Simulation summary

r²SCAN gives ZnGa2Se2S2 [P-42m, tetragonal] a single-crystal elastic constant C44 of 41.27 GPa, an isotropic Poisson ratio (VRH) of 0.256, a polycrystalline longitudinal sound velocity of 4.652 km s⁻¹, a transverse elastic wave velocity in the polycrystal of 2.665 km s⁻¹ and a θD from elastic constants of 313.0 K.

PET-OMat-S (machine-learned potential) predicts that Sr2MgS3 [P-3m1] has a single-crystal elastic constant C44 of 36.00 GPa, an isotropic Poisson ratio (VRH) of 0.270, a polycrystalline longitudinal sound velocity of 5.268 km s⁻¹, a transverse elastic wave velocity in the polycrystal of 2.957 km s⁻¹ and a θD from elastic constants of 338.3 K.

PET-OMAD-S (machine-learned potential) gives Si7C5Ge2 [I-4m2, tetragonal] a single-crystal elastic constant C44 of 110.8 GPa, an isotropic Poisson ratio (VRH) of 0.262 and a HV (empirical estimate) of 13.52 GPa.

PET-OMat-S (machine-learned potential) gives Mn2AlSi [P4/mmm] a single-crystal elastic constant C44 of 97.14 GPa, an isotropic Poisson ratio (VRH) of 0.299, a polycrystalline longitudinal sound velocity of 6.827 km s⁻¹, a transverse elastic wave velocity in the polycrystal of 3.652 km s⁻¹ and a θD from elastic constants of 532.0 K.

r²SCAN gives wurtzite aluminium antimonide a single-crystal elastic constant C44 of 25.88 GPa, an isotropic Poisson ratio (VRH) of 0.260, a polycrystalline longitudinal sound velocity of 4.853 km s⁻¹, a transverse elastic wave velocity in the polycrystal of 2.763 km s⁻¹ and a θD from elastic constants of 295.8 K. Experiment gives AlSb (F-43m) a Poisson's ratio of 0.268 (isotropic average of measured elastic constants), a longitudinal speed of sound of 4.85 km/s (298 K), a transverse speed of sound of 2.84 km/s and a Debye temperature of 292 K (referred to 0 K).

PET-OMAD-S (machine-learned potential) gives chalcopyrite ZnSiSb2 a single-crystal elastic constant C44 of 40.07 GPa, an isotropic Poisson ratio (VRH) of 0.254, a polycrystalline longitudinal sound velocity of 4.228 km s⁻¹, a transverse elastic wave velocity in the polycrystal of 2.428 km s⁻¹ and a θD from elastic constants of 267.4 K.

SevenNet-0 (machine-learned potential) predicts that Fe4Pt3Ni7 [P4/mmm, tetragonal] has a single-crystal elastic constant C44 of 80.24 GPa and an isotropic Poisson ratio (VRH) of 0.371.

GFN1-xTB (tight binding) predicts that germanium-III has a single-crystal elastic constant C44 of 38.29 GPa, an isotropic Poisson ratio (VRH) of 0.233, a HV (empirical estimate) of 5.773 GPa, a polycrystalline longitudinal sound velocity of 4.516 km s⁻¹, a transverse elastic wave velocity in the polycrystal of 2.663 km s⁻¹ and a θD from elastic constants of 311.8 K. Measurements on Ge (Fd-3m) find a Poisson's ratio of 0.278 (close to -s12/s11, cube-axis value), a longitudinal speed of sound of 5400 m/s (low frequency), a transverse speed of sound of 3.1 km/s (293 K) and a Debye temperature of 360 K (approximate value). Measurements on Ge (diamond, Fd-3m) find a Vickers hardness of 780 kgf/mm².